{"compound": "eulytine (bismuth orthosilicate)", "system": "Zr_Bi center, 1-in-8 replacement", "method": "DD-r²SCANH", "calculated widest gap near the Fermi level [eV]": 3.736, "calculated gap between filled and empty levels [eV]": 2.455, "net spin moment of the cell [μB]": 1, "largest spin moment on one atom [μB]": 0.407, "experiment": "undoped Bi4Si3O12 (I-43d): optical gap 4.35 eV (single crystal, transmission cut-off wavelength)"}
{"compound": "(110) tetragonal Al₂FeSc surface", "space_group": "P4/mmm, No. 123", "system": "d_slab = 6.2 Å", "method": "hybrid DFT (HSE06)", "remark": "doubtful", "spin polarisation near the Fermi level [%]": -1.31}
{"compound": "PtCu3", "space_group": "Pm-3m", "system": "Ca substituting for Pt, 1 in 8", "method": "DFT (r2SCAN)", "remark": "doubtful: it includes the strain energy of another functional's geometry", "substitution energy [eV]": 1.46}
{"compound": "(112̄0) trigonal NiCo₄Fe surface", "space_group": "P3m1, No. 156", "system": "d_slab = 3.7 Å", "method": "DFT (r2SCAN)", "remark": "doubtful: the cells may differ in a second way, such as a distortion that only some of them made, so their differences needn't come from the stated change", "density of states within about 0.2 eV of the Fermi level [states/eV per atom]": 0.784, "spin polarisation near the Fermi level [%]": -71.61}